monoclinic barium yttrium neptunium oxide (Ba4YNp3O12) in C2/m, no. 12 by DFT-HSE06 -> calculated least direct gap 2.46 eV
monoclinic bismuth aluminum chromium oxide (Bi4Al7CrO18) in P2, no. 3 by r2SCAN+U -> sizes of spin moments (with spin-orbit coupling, Cr) 2.40 μB, net spin moment (with spin-orbit coupling) 2.99 μB per formula unit
orthorhombic magnesium silicon nitride by DFT-r2SCAN -> bulk over shear modulus 1.64, longitudinal sound speed 10.4 km/s, transverse sound speed 6.01 km/s, mean sound speed 6.67 km/s, Debye temperature 904 K, minimum lattice thermal conductivity 2.6 W/(m K); vs expt.: longitudinal speed of sound 10.33 km/s (polycrystal), transverse speed of sound 5.99 km/s (polycrystal), mean speed of sound 6.65 km/s (polycrystal), Debye temperature 900 K (polycrystal, from elastic constants)
trigonal cesium lithium iridium chloride (Cs2LiIrCl6) in P-3m1, no. 164 by r2SCAN+rVV10 -> calculated band gap 2.4 eV
orthorhombic ZnAlON in Pca2_1, no. 29 by DFT-r2SCAN -> gap slope with pressure 26.9 meV/GPa, calculated gap slope with log volume -3.67 eV, calculated least direct gap slope with log volume -3.66 eV, hydrostatic bulk modulus 137 GPa
Ca2Zn5In in Cmcm by DFT-r2SCAN -> calculated band gap 0.0 eV
Ba2Ag2SbP in P-6m2 by DFT-HSE06 -> calculated least direct gap 0.54 eV, calculated band gap with spin-orbit coupling 0.37 eV, calculated least direct gap with spin-orbit coupling 0.40 eV
trigonal K3EuSb2O6 in P-3m1, no. 164 by DFT-r2SCAN -> electron density of states mass 5.2 m_e, effective density of conduction states at 300 K 3e+20 per cm³, distance to the next conduction band of its spin 2.56 eV, distance to the conduction bottom of the other spin 2.62 eV, hole mass 4.1 m_e, hole density of states mass 6.0 m_e
monoclinic KLuGeS4 in P2_1, no. 4 by DFT-HSE06 -> calculated band gap 3.5 eV
cubic ordered LaIn0.5Ga0.5 in Fm-3m, no. 225 by DFT-r2SCAN -> volume 29 Å³/atom
triclinic Ca9Ga10Nb2Si6O42 in P1, no. 1 by DFT-r2SCAN -> electron density of states mass 12 m_e, effective density of conduction states at 300 K 1e+21 per cm³, distance to the next conduction band of its spin 0.29 eV, distance to the conduction bottom of the other spin 3.34 eV, hole density of states mass 15 m_e, effective density of valence states at 300 K 1.5e+21 per cm³
triclinic C30H22Cl6N6Pd in P-1, no. 2 by r2SCAN+rVV10 -> mean Bader basin volume (Pd) 20.1 Å³, mean Bader basin volume (C) 10.4 Å³, mean Bader basin volume (N) 13.1 Å³, mean Bader basin volume (H) 6.2 Å³, mean Bader basin volume (Cl) 29.9 Å³